Calculated properties

1. Hf6CNO in P312: MACE-MPA-0 (machine-learned potential) B<sub>0</sub> 190 GPa
2. Mo3Rh2Ni in P-6m2: HSE06 calculated E<sub>gap</sub> 0.0 eV
3. ZrMoS4 in Pm: HSE06+D3(BJ) B<sub>0</sub> 57 GPa
4. monoclinic Ag<sub>2</sub>CdSnSe<sub>2</sub>S<sub>2</sub> in Pm: r2SCAN atomic volume 26 A^3/atom
5. orthorhombic Al<sub>3</sub>BP<sub>4</sub> in Pmm2: PBEsol atomic volume 18 A^3/atom
6. monoclinic aluminum orthoniobate (AlNbO<sub>4</sub>) in P2/c: PET-OMAD-S (machine-learned potential) B<sub>0</sub> 205 GPa
7. Pd2Au in I4/mmm: BLYP DOS within ~0.2 eV of E<sub>F</sub> 1.512 states/eV per atom, average Fermi velocity 2.514 10⁵ m/s
8. tetragonal SrCaCl<sub>4</sub> in P4/nmm, 2/2 superlattice: PBEsol atomic volume 26 A^3/atom
9. monoclinic HgSb<sub>2</sub>S<sub>2</sub>Cl<sub>2</sub> in C2/m, in the unit cell of HgSb<sub>2</sub>Se<sub>2</sub>Cl<sub>2</sub>: HSE06 calculated E<sub>gap</sub> 1.6 eV
10. monoclinic Y<sub>2</sub>B<sub>2</sub>O<sub>4</sub>SeS in Cm: HSE06 average distance from Se to its 5 nearest neighbors 2.928 Å, average distance from S to its 5 nearest neighbors 2.875 Å
11. orthorhombic TaMoSi in Ima2: PET-MAD-S 1.6 (machine-learned potential) atomic volume 15 A^3/atom
12. tetragonal CuAu<sub>2</sub>InSb<sub>2</sub> in P-4m2: PET-OMat-S (machine-learned potential) softest optical mode frequency at q = 0 (negative if unstable) -29.10 cm⁻¹
13. ScTaN2O in Fmm2: MACE-MPA-0 (machine-learned potential) atomic volume 13 A^3/atom
14. tetragonal Ni<sub>3</sub>Al<sub>2</sub>Si in P4/mmm: PBEsol+DMFT largest paramagnetic-state d-shell local moment at long times 0.027 μ_B, highest instantaneous on-site magnetic moment of the d electrons 0.936 μ_B, QP mass enhancement 1.120
15. tetragonal VCo<sub>3</sub>Zn<sub>2</sub> in P4/mmm: r2SCAN formation energy from the elements 0.0 eV/atom
16. tetragonal AlLa<sub>2</sub>Y in P4/mmm, in the unit cell of MgLa<sub>2</sub>Y: r2SCAN DOS within ~0.2 eV of E<sub>F</sub> 1.444 states/eV per atom, average Fermi velocity 2.752 10⁵ m/s
17. tetragonal Pb<sub>3</sub>SnS<sub>4</sub> in P4/mmm: HISS (remark: doubtful: differences from other cells or methods may come from unequal k-meshes, smearings or other settings) calculated E<sub>gap</sub> 0.4 eV
18. tetragonal K<sub>2</sub>CaGeO<sub>4</sub> in I-4: r2SCAN formation energy from the elements -2.2 eV/atom
19. rhombohedral Be<sub>2</sub>Cd<sub>2</sub>HgS<sub>5</sub> in R3m: PBEsol c<sub>13</sub> 50.94 GPa, c<sub>33</sub> 157.4 GPa, c<sub>44</sub> 19.22 GPa, ν (Hill average) 0.350, longitudinal wave velocity of the polycrystalline aggregate 4.430 km/s, v<sub>t</sub> (polycrystal) 2.127 km/s
20. tetragonal Si<sub>7</sub>C in I-42m: r2SCAN (remark: without LO-TO splitting) highest optical phonon frequency at Γ 692 cm⁻¹
21. tetragonal ScGa<sub>4</sub>N<sub>5</sub> in I-4m2, in the unit cell of ScAl<sub>4</sub>N<sub>5</sub>: optB88-vdW calculated smallest direct gap 2.375 eV
22. FeB-type TiSi in Pnma: PET-OMAD-S (machine-learned potential) (remark: without LO-TO splitting) highest optical phonon frequency at Γ 457 cm⁻¹
23. orthorhombic Cs<sub>2</sub>ZnSn in Cmcm: r2SCAN hole effective mass (harmonic mean over directions) 0.851 m0, highest zone-center phonon frequency of the computed cell 234.3 cm⁻¹
24. beta-cuprous mercuric iodide, [001] axis strained uniaxially by +3%: LAK calculated E<sub>gap</sub> 1.0 eV; vs measured: Cu2HgI4 (I-42m): band gap 1.96 eV (film, optical measurement)